Calculated properties

## orthorhombic W2GeSiO8 [Pmmm], [001]–[100] shear strain: +2.25%
rev-vdW-DF2 results
calculated bandgap energy: 0.00 eV

## monoclinic ordered Ta0.5Nb0.5N [Cm], uniaxial strain ∥ [001]: +2.4%
DFT-LDA results
calculated bandgap energy: 0.00 eV

## B2 MnZn [Pm-3m]
r2SCAN meta-GGA results
DOS near E_F (about ±0.4 eV): 0.394 states/eV per atom
largest on-site spin moment: 3.828 μB
measured: Mn0.50Zn0.50 (alloy, β1, CsCl type, Pm-3m): ordered moment = 3.4 μB (for Mn, canted, total Mn moment, neutron diffraction)

## tetragonal La2ScAlO6 [I4/m], uniaxial strain ∥ [100]: +2%
DFT (PBE) results
calculated E_g (direct): 3.651 eV

## orthorhombic nickel chromate (NiCrO4) [Cmcm], uniaxial strain ∥ [100]: +0.5%
DFT (PBEsol) results
cell volume per atom: 11.1 Å³/atom
measured: unstrained NiCrO4 (Cmcm): volume = 11.51 Å³/atom (diffraction)

## rhombohedral Cr3FeO6 [R3], -3% (0001) biaxial strain
DFT (PBE) results
remark: doubtful
E_strain: 15.79 meV per atom

## stishovite (silicon dioxide) [P4_2/mnm]
DFT (PBEsol) results
Hill shear modulus: 207.5 GPa
VRH-averaged elastic modulus E: 502.2 GPa
C11: 409.0 GPa
C12: 211.8 GPa
C13: 177.2 GPa
measured: shear modulus = 220 GPa (stishovite (rutile structure), 298 K, isotropic average), Young's modulus = 536.2 GPa (stishovite), C11 = 466 GPa (stishovite, Brillouin scattering), C12 = 207 GPa (stishovite, Brillouin scattering), C13 = 203 GPa (stishovite (rutile structure), 298 K)

## orthorhombic Cd3HgS2Se2 [Pmm2], +0.75% (100) biaxial strain
MACE-MPA-0 (machine-learned potential) results
cell volume per atom: 28.7 Å³/atom

## trigonal HfMoSi2C4 [P3m1], -1% (0001) biaxial strain
r2SCAN meta-GGA results
cell volume per atom: 12.2 Å³/atom

## orthorhombic WMo2VS8 [Pmm2]
rev-vdW-DF2 results
E_f: -1.02 eV atom⁻¹

## monoclinic ordered Si0.5Ge2.5N4 [Pm], +1.5% (001) biaxial strain
r2SCAN meta-GGA results
remark: doubtful
harmonic mean of the directional hole effective masses: 1.462 m0

## cubic zirconium dioxide [Fm-3m]
GW (G0W0 from LDA) results
calculated E_g (direct): 5.358 eV
measured: ZrO2 (monoclinic, P21/c): smallest direct gap = 5.3 eV (electron energy loss spectroscopy)

## CsRbLu2Se4 [P1]
SevenNet-l3i5 (machine-learned potential) results
cell volume per atom: 31.0 Å³/atom

## hexagonal ordered Ge0.5Si0.5O2 [P6_3]
DFT (PBE) results
lattice parameter along the a axis: 5.136 Å
lattice parameter c: 8.944 Å
theoretical density: 2.677 g cm⁻³
mean distance to the closest neighbouring atom: 1.645 Å

## trigonal Al3PAsSb [P3m1]
PBEsol0 results
calculated bandgap energy: 1.68 eV

## hexagonal Cs6NiCdO2 [P-6m2]
MACE-MPA-0 (machine-learned potential) results
cell volume per atom: 49.2 Å³/atom